Computed values

formula	symmetry	system	functional	remark	result	observed
Ba2ZrTiO6	Pmm2	at 3 GPa	HSE03	-	calculated minimum vertical band gap 4.039 eV	-
MgCdIn<sub>4</sub>Te<sub>8</sub>	F-43m	-	r²SCAN	-	V/N 33.3 Å^3/atom	-
BaSrPb2O6	Cmmm	-	LDA	doubtful: the gap is so narrow that the bands may be crossed or inverted	calculated band gap 0.08 eV	-
Al<sub>5</sub>In<sub>3</sub>P<sub>2</sub>Bi<sub>2</sub>Sb<sub>4</sub>	Cm	-	r²SCAN	doubtful: it includes the strain energy of another functional's geometry	formation energy -0.20 eV/atom	-
SnSi<sub>5</sub>C<sub>6</sub>	P3m1	-1.5% (10-10) biaxial strain	HSE06@PBE	-	calculated band gap 1.62 eV	-
cubic antiperovskite Ca<sub>3</sub>NSb	-	-	PBEsol	-	V/N 22.3 Å^3/atom	volume 22.87 Å³/atom (diffraction)
Cd<sub>2</sub>Ge	Fm-3m	-	PET-OMat-S (machine-learned potential)	-	formation energy 0.11 eV/atom	-
ZrSiC<sub>2</sub>	P3m1	-	LDA	-	calculated minimum vertical band gap 0.710 eV	-
WMoS<sub>2</sub>Se<sub>2</sub>	Pm	+3% (001) biaxial strain	HSE06@PBE	-	calculated band gap 0.91 eV	WMoS2Se2 (alloy, P63/mmc): optical gap 1.74 eV (nanostructure, UV-Vis absorbance)
FeZn<sub>3</sub>Ni<sub>3</sub>Ge	P4mm	-	MACE-MPA-0 (machine-learned potential)	-	min. optical phonon freq. at Γ (imag. as negative) 87.67 cm-1	-
HfMo<sub>3</sub>N<sub>4</sub>	P2/m	under +6.75% shear between [001] and [010]	SevenNet-0 (machine-learned potential)	-	strain energy 16.50 meV atom⁻¹; tangential stress 7.492 GPa	-
In<sub>2</sub>CS	P3m1	+1% (0001) biaxial strain	PBE+D3(BJ)	-	strain energy 2.233 meV atom⁻¹; average in-plane normal stress (+ tensile, − compressive) 1.658 GPa	-
GaAl3As4	Cm	-	LDA	-	min. optical phonon freq. at Γ (imag. as negative) 63.08 cm-1	-
KLiTa<sub>2</sub>O<sub>6</sub>	R3	-	SevenNet-l3i5 (machine-learned potential)	without LO-TO splitting	highest phonon wavenumber at q = 0 (without LO–TO splitting) 745 cm-1	-
Zr<sub>2</sub>N<sub>2</sub>O	I4/mmm	-	MACE-MPA-0 (machine-learned potential)	-	elastic Debye temperature θ<sub>D</sub> 279.1 K	-
Al<sub>4</sub>PAs<sub>3</sub>	Pmm2	+0.75% (001) biaxial strain	r²SCAN	-	V/N 22.4 Å^3/atom	-
Ga<sub>5</sub>AlP<sub>6</sub>	Cm	-2% (001) biaxial strain	GLLB-SC	doubtful	electron effective mass 0.37 m_e	-
Al<sub>3</sub>PAsSb	P3m1	-	SCAN	-	V/N 24.0 Å^3/atom	-
Zn<sub>2</sub>Al<sub>2</sub>O<sub>5</sub>	P6<sub>3</sub>/mmc	-	SevenNet-l3i5 (machine-learned potential)	-	V/N 10.6 Å^3/atom	-
Hf2TiO6	P-3m1	at 20 GPa	r²SCAN	-	calculated band gap 2.39 eV	-
NiFePBr	-	sheet, +1.6% uniaxial strain in its plane, at right angles to a shortest lattice vector, other dimensions held	optB88-vdW	-	near-Fermi-level density of states (DOS, window half-width ≈ 0.2 eV) 0.630 states/eV per atom	-
Ti<sub>2</sub>MoN<sub>3</sub>	I4/mmm	-	PBE	-	near-Fermi-level density of states (DOS, window half-width ≈ 0.2 eV) 0.550 states/eV per atom	-
Ce3Al	P63/mmc	-	r²SCAN	-	calculated band gap 0.00 eV	band gap 0 eV (α, Ni3Sn type, a metal, no gap)
tetragonal perovskite lead titanate	-	-	PBE	doubtful: it relaxed to a cell whose proportions differ from the given one's by over 8%	V/N 14.1 Å^3/atom	volume 12.63 Å³/atom (diffraction)